PET-OMat-S (machine-learned potential) run on Gd2Ag2In [P4/mbm] finished: lowest optical phonon at the zone centre (negative if imaginary) = 40.99 cm⁻¹
PBEsol+SOC run on MnCo2Pb [Fm-3m], +0.75% uniaxial strain along [001] finished: calculated band gap = 0.00 eV
GGA-PBEsol run on HfNTa₂ [P4/nmm] finished: lowest optical phonon at the zone centre (negative if imaginary) = 71.67 cm⁻¹
r2SCAN meta-GGA run on Ca₂O₇Ta₂ [Fd3̄m], under uniaxial strain of +0.8% in the [111] direction finished: volume = 13.0 Å³/atom; vs measured: unstrained Ca2O7Ta2 (Fd-3m): volume = 12.67 Å³/atom (diffraction)